AsCKO (space group #160) by LDA → cell volume per atom 23.9 A^3/atom
Y2LuScO6 (space group R3), R3 order with 23% unlike pairs by PBE → calculated density 5.971 g/cm^3, nearest-neighbor distance averaged over all atoms 2.163 Å, lattice parameter a 5.652 Å, lattice parameter c 29.78 Å
AuLaSi3Sr (space group #38) by r2SCAN → formation enthalpy -0.73 eV/atom
ClLiO2S2 (space group #44) by PBEsol+D3 → effective mass of electrons 1.59 m0
TaNbVN3 (space group P3m1), +3.6% biaxial strain in the (0001) plane, other dimensions held by PBE → nearest-neighbor distance averaged over all atoms 2.218 Å, shortest bond length from Ta to its first coordination sphere 2.245 Å, distance from Ta to its farthest first-shell neighbor 2.259 Å
rock-salt ClCs, +1% uniaxial strain along [111], other dimensions held by PBEsol (remark: without LO-TO splitting) → ω_max(Γ) 96 cm-1; vs observed: ClCs (Pm-3m): highest zone-centre phonon 101 cm⁻¹ (film, far-infrared transmission)
hexagonal La2O3 (space group P-3m1) by r2SCAN → cell volume per atom 16.5 A^3/atom; vs observed: La2O3 (Ia-3): volume 18.62 Å³/atom (diffraction)
fluorite-type Al2Cu by SevenNet-0 (machine-learned potential) → cell volume per atom 16.0 A^3/atom; vs observed: Al2Cu (I4/mcm): volume 14.96 Å³/atom (diffraction)
F6Li2NbV (space group #146), +3.38% shear strain between [0001] and [11-20] by PBEsol (remark: doubtful) → effective mass of electrons 2.23 m0
Ni7Pd (space group #10) by MEAM (force field) → K0 188 GPa
CoRh (space group #166), +2% uniaxial strain along [1-100] by PBE → total magnetic moment per atom 1.10 μB/atom
NiW (space group #123), +0.8% biaxial strain in the (001) plane by r2SCAN → lowest ω_opt(Γ) (< 0 if imaginary) 171.5 cm-1
CoFeNiPt (space group #123) by MACE-MPA-0 (machine-learned potential) → cell volume per atom 12.7 A^3/atom
ScGaAl2N4 (space group P3m1) by PET-OMat-S (machine-learned potential) → lowest ω_opt(Γ) (< 0 if imaginary) 96.09 cm-1
SSb2Te2, sheet, +1.2% biaxial strain in its plane by r2SCAN → CBM depth below vacuum 4.42 eV
AlAs, +2.25% biaxial strain in the (001) plane by PBEsol+D3 → calculated VBM–CBM gap 1.07 eV; vs observed: unstrained AlAs (F-43m): band gap 2.16 eV (approximate)
Al2CuNi (space group #123) by PET-OMat-S (machine-learned potential) → formation enthalpy -0.44 eV/atom
ordered Sn0.25Ge0.25Si0.5O2 (space group #1), +3% biaxial strain in the (001) plane, other dimensions held by HSE06@PBE → calculated VBM–CBM gap 4.86 eV
NaFeAs (space group P4/nmm) by optB88-vdW → electronic DOS in a window of about ±0.2 eV centered on the Fermi energy 0.538 states/eV per atom
IrCoNi2Si4 (space group Pm) by PBEsol → formation enthalpy -0.63 eV/atom
cubic perovskite CdCsF3 (space group #221), on the lattice of CsHgF3 by PBE+SOC → calculated lowest direct bandgap 3.809 eV
B6N5P (space group #8), +2% biaxial strain in the (010) plane, other dimensions held by GFN1-xTB (tight binding) (remark: doubtful) → effective mass of electrons 3.72 m0
RbNiRhF6 (space group Imma) by r2SCAN → calculated E_CBM − E_VBM over the mesh k-points only (may exceed the true Eg, taken as 0 if below 0.1 eV) 1.61 eV
hexagonal NiSe (space group P63/mmc) by PBEsol → electronic DOS in a window of about ±0.2 eV centered on the Fermi energy 0.621 states/eV per atom, Fermi-surface average of vF 4.495 10⁵ m/s, free-carrier plasma energy averaged over all directions 5.370 eV, ab-plane unscreened plasma frequency 4.787 eV, Drude ħω_p (c-axis component) 6.379 eV, bulk resistivity × MFP, directional mean 8.433 10⁻¹⁶ Ω m²